Compound & Space group & System & Functional & Calculated smallest direct gap [eV] & expt. \\
\hline
rock-salt TlBr & #225 & - & PW91 & 1.963 & TlBr (Pm-3m): smallest direct gap = 3.02 eV \\
tetragonal LaOBiS$_{2}$ & - & freestanding sheet, number of layers: 2 & HSE06@PBE & 1.017 & bulk LaOBiS2 (layered BiS2-type, P4/nmm): band gap = 1.1 eV (ceramic, 300 K, ultraviolet photoemission) \\
YScInN3 & - & (110) film, about 10 Å thick & HSE06 & 1.611 & - \\
AlSc$_{2}$N$_{3}$ & - & slab cut parallel to the (10$\bar{1}$0) plane, ~8 Å thick ({211} of the parent cubic lattice), outermost Sc replaced by Ga & HSE06 & 0.972 & - \\
monoclinic InSc$_{2}$N$_{3}$ & #12 & - & GGA-PBE & 0.949 & - \\
rhombohedral Ga$_{2}$TeSe & #160 & freestanding sheet, 1L & r²SCAN & 1.691 & GaTe0.5Se0.5 (alloy, monoclinic, C2/m): band gap = 1.8 eV (nanostructure, photoluminescence) \\
monoclinic AlSc$_{2}$YN$_{4}$ & #12 & - & GGA-PBEsol & 1.152 & - \\
rhombohedral WSSe & #160 & freestanding sheet, number of layers: 2 & PBE+D3(BJ) & 1.248 & WSSe (alloy, P63/mmc): optical gap = 1.77 eV (1 layer, micro-photoluminescence peak) \\
wurtzite ZnS & P63mc & (11-20) surface, 3.8 Å film & HSE06@PBE & 4.233 & bulk ZnS (2H, P63mc): band gap = 3.91 eV (2 K, gap at Gamma) \\
trigonal Ga$_{2}$PAs (11$\bar{2}$0) surface & #156 & t$_{film}$ = 3.9 Å & revPBE & 1.988 & GaP0.5As0.5 (alloy, F-43m): smallest direct gap = 2.04 eV (polycrystal, 1e+17 carriers per cm³, 300 K, electroreflectance) \\
monoclinic AlScN$_{2}$ (010) surface & #12 & t$_{film}$ = 6.0 Å & BLYP & 1.387 & - \\
tetragonal Sn$_{3}$GeO$_{4}$ & #107 & - & HSE06@PBE & 2.368 & - \\
rhombohedral NbBiC$_{2}$ & #160 & - & optB88-vdW & 0.977 & - \\
CsI & - & slab cut parallel to the (110) plane, thickness of about 10 Å, with substitution of the outermost Cs by Tl & GGA-PBEsol & 2.096 & - \\
Ge2N2O & Cmc21 & (010) surface, 5.8 Å film & PBE0@PBE & 3.498 & - \\
monoclinic Nb$_{2}$S$_{5}$ (100) surface & #5 & t$_{film}$ = 15.6 Å & HSE06+D3(BJ) & 1.337 & - \\
rhombohedral In$_{2}$PAs & #160 & - & HSE06 & 0.576 & - \\
GaN & - & slab cut parallel to the (10$\bar{1}$0) plane, thickness of about 14 Å, with substitution of the outermost Ga by B & HSE06@PBE & 3.195 & - \\
monoclinic Cu$_{3}$In$_{2}$YO$_{6}$ (010) surface & #12 & t$_{film}$ = 15.2 Å & GGA-PBE & 0.763 & - \\
hexagonal MgTe (10$\bar{1}$0) surface & #186 & t$_{film}$ = 3.9 Å & HSE06@PBE & 3.646 & bulk MgTe (zincblende, F-43m): band gap = 3.4 eV (direct, low temperature) \\
monoclinic NbYO$_{4}$ (001) surface & #13 & t$_{film}$ = 5.3 Å & PBE0@PBE & 6.818 & bulk NbYO4 (monoclinic fergusonite, C2/c): band gap = 4.55 eV (powder, UV-vis diffuse reflectance) \\
hexagonal La2O3 & P-3m1 & (0001) surface, 6.2 Å film & vdW-DF2 & 3.858 & La2O3 (C-form, Ia-3): optical gap = 5.6 eV (film, onset of strong absorption, UV absorption edge) \\
LiGaO2 & I41/amd & (001) surface, 6.4 Å film & HSE06 & 3.553 & bulk LiGaO2 (Pna21): band gap = 5.6 eV (powder, optical band gap) \\
InAs (110) surface & - & t$_{film}$ = 6.6 Å & r²SCAN & 1.092 & bulk InAs (zincblende, F-43m): band gap = 0.3 eV (300 K, scanning tunneling spectroscopy) \\